First-principles data

| Formula | Symmetry | Case | Method | Remark | Result | expt. |
|---|---|---|---|---|---|---|
| GaSrSiH | #156 | - | PBEsol on HSE06 bands + SOC | - | hole mobility in the ab plane at 300 K 274.8 cm²/Vs; μh along c at 300 K 205.0 cm²/Vs; average hole mobility in the strained plane at 300 K 274.8 cm²/Vs; out-of-plane hole mobility at 300 K (normal to the strain plane) 205.0 cm²/Vs | - |
| AgAl3 | #123 | - | PBE | - | mean atomic volume 17 Å^3/atom | - |
| half-Heusler LiMgP | F-43m | - | PBEsol | - | density 1.944 g/cm³; mean distance to the closest neighbouring atom 2.584 Å; cell length a 5.968 Å; average of the 4 shortest interatomic distances from the Mg site 2.584 Å | a = 6.01 Å (cubic MgAgAs type (C1b, half-Heusler), X-ray powder diffraction) |
| β-cristobalite SiO2 | I-42d | +3% biaxial strain in the (001) plane, other dimensions held | PBEsol | - | E_strain 3.355 meV atom⁻¹; average of the two in-plane principal stresses (tension taken as positive) 1.290 GPa | - |
| ordered Cd0.5Zn0.5S | #156 | - | WC | - | formation energy from the elements -0.7 eV atom⁻¹ | - |
| CuAl3 | P4/mmm | - | PBE | - | density of electronic states g(E) within roughly 0.2 eV on either side of the Fermi level 0.305 states/eV per atom; ⟨vF⟩ 10.12 10⁵ m/s | - |
| C15 Ir2Y | #227 | - | r²SCAN | - | density 14.68 g/cm³; mean distance to the closest neighbouring atom 2.819 Å; cell length a 7.539 Å; average of the 16 shortest interatomic distances from the Y site 3.160 Å | a = 7.518 Å (C15) |
| Cu2RhIr | #156 | - | r²SCAN | without LO-TO splitting | ω_max(Γ) 252 cm-1 | - |
| Sn2SiO4 | #227 | - | PET-OMat-S (machine-learned potential) | without LO-TO splitting | ω_max(Γ) 764 cm-1 | - |
| GaAlSb2 | R-3m | - | LDA | - | mean atomic volume 23 Å^3/atom | - |
| InSc2N3 | #139 | - | PBEsol | - | mean atomic volume 12 Å^3/atom | - |
| AlB2-type HfB2 | P6/mmm | -2.4% uniaxial strain along [0001], other dimensions held | r²SCAN | - | intrinsic resistivity at 300 K 5 micro-ohm cm | unstrained HfB2 (P6/mmm): resistivity = 11 μΩ cm |
| LuBS3 | #167 | - | PET-OMAD-S (machine-learned potential) | - | elastic stiffness c44 25.49 GPa; Poisson's ratio (Hill) 0.340; longitudinal sound velocity vl (polycrystalline) 4.526 km s⁻¹; polycrystalline transverse sound velocity 2.229 km s⁻¹; θD from the mean sound velocity 271.9 K | - |
| V3Co | Pm-3n | on the lattice of V3Ir | r²SCAN | without LO-TO splitting | ω_max(Γ) 323 cm-1 | - |
| half-Heusler NiScSb | #216 | (111) in-plane biaxial strain of +1% | PBEsol | - | calculated smallest direct gap 1.256 eV | - |
| Ba2NH | R-3m | -1% biaxial strain in the (0001) plane | PBEsol | - | polycrystalline transverse sound velocity 2.031 km s⁻¹; θD from the mean sound velocity 236.7 K | - |